AlB₃N₃P (No. 38); GGA-PBEsol; heat of formation -0.46 eV atom⁻¹
zinc zirconate (No. 161); r²SCAN; theoretical minimum vertical band gap 4.343 eV
manganese disulphide (No. 166); rVV10; mean atomic volume 19.9 Å^3/atom; vs lab value: MnS2 (Pa-3): volume = 18.76 Å³/atom (diffraction)
TiRu₃ (No. 139); r²SCAN; bulk modulus K 266 GPa